Calculated properties

According to PBEsol, a (0001) film of AuAg3 (about 10 Å thick, with Cu for the outermost Ag) has a calculated VBM–CBM gap of 0.00 eV.
According to PBEsol, hafnium silicon selenide (HfSiSe) (P4/nmm) has a cell volume per atom of 17.7 Å3/atom. In experiments on it, the volume is 18.27 Å³/atom (diffraction).